compound & symmetry & system & functional & remark & result & lab value \\
\hline
TiO$_2$ (anatase, 16 f.u.) with Ta on 1 of the Ti sites and N on 1 of the O sites & - & lowest-energy config. found, stress = 0, SG Pm, ideal anatase axes a ≤ b & r²SCAN+rVV10 & not checked against measurements & lattice constant a 3.776 Å; lattice constant b 3.797 Å; lattice constant c 9.568 Å; volume per formula unit 34.29 Å³ & - \\
polar orthorhombic (Pca21) ZrO2 with Y on 6.25% of the cation sites and compensating vacancies on 1.56% of the O sites & - & (001) film at +1% biaxial strain, one quasi-random Zr30Y2O63 cell & PBEsol & not checked against measurements & lattice constant a 5.318 Å; lattice constant b 5.116 Å; lattice constant c 5.067 Å & - \\
wurtzite GaN co-doped with Ca (16.7% of cation sites) and Hf (16.7% of cation sites) & - & fully relaxed Ga$_{32}$Ca$_8$Hf$_8$N$_{48}$ supercell, one special quasi-random structure & HSE06 & not checked against measurements & lattice constant a 3.357 Å; lattice constant c 5.299 Å & - \\
wurtzite ZnO with Be on 25% of the cation sites & - & (0001) film at -3% biaxial strain, one quasi-random Zn36Be12O48 cell & r²SCAN+rVV10 & not checked against measurements & lattice constant a 2.996 Å; lattice constant c 5.132 Å & - \\
LaBi & Fm-3m & - & r2SCAN & without dispersion, so weakly bound layers or chains may lie too far apart & lattice constant a 6.662 Å & a = 6.578 Å (NaCl type) \\
orthorhombic Ni$_3$Sb & - & in the setting with a < b & PBEsol & - & lattice constant a 4.220 Å; lattice constant b 5.2511 Å; lattice constant c 4.4795 Å & a = 4.301, b = 5.35, c = 4.526 Å (diffraction, on the paper's own axes) \\
anatase TiO2 with 2 W for Ti and 1 Ti vacancy in 8 formula units & - & lowest arrangement found, stress-free, space group P2, the ideal anatase cell's axes a ≤ b & PBEsol & not checked against measurements & lattice constant a 3.824 Å; lattice constant b 3.824 Å; lattice constant c 9.379 Å; volume per formula unit 34.28 Å³; largest deviation of a cell angle from 90° 0.8 degrees & - \\
zinc blende GaN with Lu on 25% of the cation sites & - & stress-free, one quasi-random Ga36Lu12N48 cell & r²SCAN+rVV10 & not checked against measurements & lattice constant a 4.640 Å & - \\
B2 TlLa & - & - & RPBE & - & lattice constant a 4.042 Å & a = 3.91 Å (CsCl type) \\
polar orthorhombic ZrO$_2$ (space group Pca2_1) with 3.12% of the cations replaced by Y and 1.56% of the anions replaced by F & - & fully relaxed Zr$_{31}$YO$_{63}$F supercell, one special quasi-random structure & LDA & not checked against measurements & lattice constant a 5.220 Å; lattice constant b 5.025 Å; lattice constant c 5.043 Å & - \\
zinc-blende Al$_{0.67}$Sc$_{0.33}$N doped with 18.8% Mg on the cation sublattice and compensated by 6.25% vacancies on the N sublattice & - & fully relaxed Al$_{23}$Sc$_{16}$Mg$_9$N$_{45}$ supercell, one special quasi-random structure & LDA & not checked against measurements & lattice constant a 4.586 Å & - \\
L10 TiGa & P4/mmm & - & r2SCAN & - & lattice constant a 2.795 Å; lattice constant c 3.952 Å & - \\
ZrO$_2$ (polar orthorhombic Pca2₁) doped with La on 12.5% of the cation sublattice and charge-balanced by vacancies on 3.12% of O sites & - & (111)-oriented film at 0% biaxial strain, single Zr$_{28}$La$_4$O$_{62}$ special quasirandom structure & PBEsol & not checked against measurements; the polar phase is strongly distorted & lattice constant a 5.254 Å; lattice constant b 5.130 Å; lattice constant c 5.187 Å & - \\
HfO$_2$ (polar orthorhombic Pca2₁) doped with Y on 6.25% of the cation sublattice and charge-balanced by vacancies on 1.56% of O sites & - & (111)-oriented film at +1% biaxial strain, single Hf$_{30}$Y$_2$O$_{63}$ special quasirandom structure & PBEsol & not checked against measurements & lattice constant a 5.259 Å; lattice constant b 5.054 Å; lattice constant c 5.091 Å & - \\
wurtzite GaN alloyed with La at 16.7% of the cation sites & - & (0001)-oriented film at +1% biaxial strain, single Ga$_{40}$La$_8$N$_{48}$ special quasirandom structure & r2SCAN & not checked against measurements & lattice constant a 3.355 Å; lattice constant c 5.306 Å & - \\
layered hexagonal ZnO (layers constrained to be planar) with 50% of all cations replaced by Mg, exclusively in alternate basal planes & - & σ = 0, Zn$_{24}$Mg$_{24}$O$_{48}$ supercell & PBEsol & not checked against measurements & lattice constant a 3.471 Å; lattice constant c 4.281 Å & - \\
zinc blende AlN co-doped with 16.7% Sr and 16.7% Sn on the cation sites & - & fully relaxed Al$_{32}$Sr$_8$Sn$_8$N$_{48}$ supercell, one special quasi-random structure & r2SCAN & not checked against measurements & lattice constant a 4.651 Å & - \\
ZnO:Mg (33.3 cat%), layered hexagonal structure with the layers fixed flat & - & ε$_{xx}$ = ε$_{yy}$ = +3% referred to the wurtzite phase's (0001) plane, one SQS realization, Zn$_{32}$Mg$_{16}$O$_{48}$ & r2SCAN & not checked against measurements & lattice constant a 3.344 Å; lattice constant c 4.514 Å & - \\
perovskite modification of BaSnO$_3$ & - & (001)-oriented film under -3% biaxial strain, space group I4/mcm, pseudocubic setting with a ≤ b & r²SCAN+rVV10 & not checked against measurements & lattice constant a 3.997 Å; lattice constant b 3.997 Å; lattice constant c 4.219 Å; volume per formula unit 67.41 Å³; mean bond angle at the anions that join octahedra 173.0 degrees & - \\
AlN:Gd (8.33 cat%), layered hexagonal structure with the layers fixed flat & - & ε$_{xx}$ = ε$_{yy}$ = -2% referred to the wurtzite phase's (0001) plane, one SQS realization, Al$_{44}$Gd$_4$N$_{48}$ & PBEsol & not checked against measurements & lattice constant a 3.113 Å; lattice constant c 4.688 Å & - \\
Ruddlesden-Popper Sr2HfO4 & - & (001) film at -2% biaxial strain, space group Pbca, the ideal Ruddlesden-Popper cell's axes a ≤ b & LDA & not checked against measurements & lattice constant a 3.996 Å; lattice constant b 3.996 Å; lattice constant c 12.716 Å; volume per formula unit 101.51 Å³; mean bond angle at the anions that join octahedra 156.0 degrees & - \\
polar orthorhombic (Pca21) Hf0.5Zr0.5O2 with uncompensated vacancies on 1.56% of the O sites & - & (001) film at -2% biaxial strain, one quasi-random Hf16Zr16O63 cell & LDA & not checked against measurements & lattice constant a 5.093 Å; lattice constant b 4.897 Å; lattice constant c 5.079 Å & - \\
rock salt GaN with Sc on 37.5% of the cation sites & - & stress-free, one quasi-random Ga30Sc18N48 cell & LDA & - & lattice constant a 4.288 Å & - \\
wurtzite AlN with Ga on 12.5% of the cation sites and Gd on 12.5% of the cation sites & - & stress-free, one quasi-random Al36Ga6Gd6N48 cell & r2SCAN & not checked against measurements & lattice constant a 3.208 Å; lattice constant c 5.119 Å & - \\
Rh2P & Fm-3m & - & PBEsol & - & lattice constant a 5.484 Å & a = 5.516 Å \\
wurtzite AlN alloyed with La at 8.33% of the cation sites & - & fully relaxed Al$_{44}$La$_4$N$_{48}$ supercell, one special quasi-random structure & HSE06 & not checked against measurements & lattice constant a 3.181 Å; lattice constant c 5.068 Å & - \\
Ga$_2$Mg & P6$_3$/mmc, #194 & - & r2SCAN & - & lattice constant a 4.283 Å; lattice constant c 6.934 Å & a = 4.343, c = 6.982 Å (diffraction) \\
Ga$_{0.75}$Sc$_{0.25}$N:B (4.17 cat%), layered hexagonal structure with the layers fixed flat & - & fully relaxed Ga$_{34}$Sc$_{12}$B$_2$N$_{48}$ supercell, one special quasi-random structure & r²SCAN+rVV10 & not checked against measurements & lattice constant a 3.362 Å; lattice constant c 4.678 Å & - \\
AlN:Sc (27.1 cat%), layered hexagonal structure with the layers fixed flat & - & ε$_{xx}$ = ε$_{yy}$ = -1% referred to the wurtzite phase's (0001) plane, one SQS realization, Al$_{35}$Sc$_{13}$N$_{48}$ & LDA & not checked against measurements & lattice constant a 3.179 Å; lattice constant c 4.442 Å & - \\
rock salt AlN with Y on 8.33% of the cation sites & - & stress-free, one quasi-random Al44Y4N48 cell & r2SCAN & not checked against measurements & lattice constant a 4.137 Å & - \\
the 180° domain wall on (10-10) in wurtzite Al0.833Zn0.083Ti0.083N & - & the zigzag inversion boundary IDB*, one random arrangement of 216 sites & r²SCAN+rVV10 & - & lattice constant a (of a single domain) 3.136 Å; lattice constant c (of a single domain) 4.990 Å & - \\
orthorhombic Pca2_1 Hf$_{0.5}$Zr$_{0.5}$O$_2$ with Gd and Ti on 12.5% and 6.25% of the cation sites and compensating V_O on 3.12% of the O sites & - & fully relaxed Hf$_{13}$Zr$_{13}$Gd$_4$Ti$_2$O$_{62}$ supercell, one special quasi-random structure & PBEsol & not checked against measurements; the polar phase is strongly distorted & lattice constant a 5.214 Å; lattice constant b 5.091 Å; lattice constant c 5.097 Å & - \\